First-principles data

| crystal | symmetry | case | observed | method | result |
|---|---|---|---|---|---|
| stishovite (SiO2) | P42/mnm | -3% uniaxial strain along [100] | unstrained SiO2 (P42/mnm): volume = 7.79 Å³/atom (diffraction) | SCAN | volume 7.7 Å³/atom |
| C2CsKPd | P3m1, no. 156 | on the lattice of RbKPdC2 | - | MACE-MPA-0 (machine-learned potential) | lowest optical phonon at the zone centre (negative if imaginary) 39.94 cm⁻¹ |